DFT results

We ran PBEsol on La substituting for Sr in Ba2SrCa (P4/mmm) (1 in 8) and found that its density of states within about 0.4 eV of the Fermi energy is 1.492 states/eV per atom. We ran BEEF-vdW on Au8Ag3Ga2 (Cmmm) and found that its density of states within about 0.4 eV of the Fermi energy is 0.312 states/eV per atom. When the Sb_Ga⁰ defect (4-fold site) in tetragonal Ga3Pt4Sr2Sb (P-4m2, #115) (cell size N_atoms = 30) is calculated with PBEsol, the density of states within about 0.4 eV of the Fermi energy is 0.417 states/eV per atom. We ran r2SCAN+SOC on the Va_Cu⁰ defect in tetragonal In4CuPd (I422, #97) (cell size N_atoms = 24) and found that its density of states within about 0.4 eV of the Fermi energy is 0.396 states/eV per atom. When a neutral Ti interstitial in ZrTi2VS8 (P-1) (36-atom cell) is calculated with PBEsol, the density of states within about 0.4 eV of the Fermi energy is 0.474 states/eV per atom, the spin polarisation of the electronic states near the Fermi level is 24.16 %, the net spin magnetization integrated over the cell is 4.231 Bohr magnetons and the maximum atom-resolved spin moment is 1.090 Bohr magnetons. We ran optB88-vdW on D024 Pt3Ti and found that its density of states within about 0.4 eV of the Fermi energy is 0.566 states/eV per atom. We ran r²SCAN on the W_Ta defect in orthorhombic FeTaSi (Pnma, #62) (on 1 of 8 sublattice sites) and found that its density of states within about 0.4 eV of the Fermi energy is 0.628 states/eV per atom. We ran AM05 on the P_O defect (site 2 of 4) in monoclinic YCaO4 (Cm, #8) (dopant: P, 25%) and found that its density of states within about 0.4 eV of the Fermi energy is 0.322 states/eV per atom. When the Gd_Hf defect (10-fold site) in tetragonal Hf3Te2 (I4/mmm, #139) (on 1 of 15 sublattice sites) is calculated with r2SCAN+D3(BJ), the density of states within about 0.4 eV of the Fermi energy is 0.567 states/eV per atom, the spin polarisation of the electronic states near the Fermi level is -2.54 %, the net spin magnetization integrated over the cell is 7.091 Bohr magnetons and the maximum atom-resolved spin moment is 7.305 Bohr magnetons. When Nb2VAu2 (I4/mmm) is calculated with r2SCAN+rVV10, the density of states within about 0.4 eV of the Fermi energy is 0.691 states/eV per atom. When the Ti_Co defect in cubic GaCoMn2 (F-43m, #216) (on 1 of 8 sublattice sites) is calculated with r2SCAN+rVV10 (remark: doubtful), the density of states within about 0.4 eV of the Fermi energy is 0.545 states/eV per atom, the spin polarisation of the electronic states near the Fermi level is -12.43 %, the net spin magnetization integrated over the cell is 59.88 Bohr magnetons and the maximum atom-resolved spin moment is 3.625 Bohr magnetons. When the Va_Zn⁰ defect (next to 2 Ni and 8 Zn) in triclinic Zn11NiY (P-1, #2) (cell size N_atoms = 26) is calculated with PBEsol, the density of states within about 0.4 eV of the Fermi energy is 0.398 states/eV per atom. When Lu substituting for Y in YSnSe2O (Cmme) (1 in 6) is calculated with HSE06+D3(BJ), the density of states within about 0.4 eV of the Fermi energy is 0.129 states/eV per atom. We ran r2SCAN+rVV10 on a neutral Cr-on-Cu antisite in BaCuCrAs2 (I-4m2) (25-atom cell) and found that its density of states within about 0.4 eV of the Fermi energy is 0.398 states/eV per atom, its spin polarisation of the electronic states near the Fermi level is 96.56 %, its net spin magnetization integrated over the cell is 20 Bohr magnetons and its maximum atom-resolved spin moment is 3.371 Bohr magnetons. When CrAu4 (I4/m) is calculated with PBEsol, the density of states within about 0.4 eV of the Fermi energy is 0.610 states/eV per atom, the spin polarisation of the electronic states near the Fermi level is 47.94 % and the maximum atom-resolved spin moment is 3.405 Bohr magnetons. In the lab, it shows an ordered moment of 3.2 μB (Au4X structure, for Cr, literature magnetic measurement). When the Hf_Zr defect in cubic V4NbZr (F-43m, #216) (on 1 of 4 sublattice sites) is calculated with mBEEF (remark: doubtful: the pseudopotential, basis or grid may have caused an error), the density of states within about 0.4 eV of the Fermi energy is 1.473 states/eV per atom. When the In_Sn defect (next to 6 Ag and 6 Sn) in trigonal Sn3Ag5Pd4 (P3m1, #156) (on 1 of 12 sublattice sites) is calculated with HSE06, the density of states within about 0.4 eV of the Fermi energy is 0.280 states/eV per atom. We ran r²SCAN on the Sc_Nb defect in rhombohedral FeNb3Zr2 (R-3m, #166) (dopant: Sc, 16.7%) and found that its density of states within about 0.4 eV of the Fermi energy is 0.869 states/eV per atom. When the As_N defect (site 4 of 4) in trigonal W3Nb4C3N4 (P3m1, #156) (dopant: As, 25%) is calculated with PBEsol, the density of states within about 0.4 eV of the Fermi energy is 0.281 states/eV per atom. When tetragonal Ni3Rh3IrW (P-4m2, #115) is calculated with HSE06, the density of states within about 0.4 eV of the Fermi energy is 0.481 states/eV per atom, the spin polarisation of the electronic states near the Fermi level is -39.28 % and the maximum atom-resolved spin moment is 1.083 Bohr magnetons. When ZrRu2Si2 (I4/mmm) is calculated with optB88-vdW, the density of states within about 0.4 eV of the Fermi energy is 0.436 states/eV per atom. When TaPd2 (Fmmm) is calculated with HISS, the density of states within about 0.4 eV of the Fermi energy is 0.302 states/eV per atom. When cubic Ni2Sc (Fd-3m, #227) is calculated with LDA, the density of states within about 0.4 eV of the Fermi energy is 0.817 states/eV per atom. We ran MS-PBEl on hexagonal RuBe2 (P63/mmc, #194) and found that its density of states within about 0.4 eV of the Fermi energy is 0.608 states/eV per atom.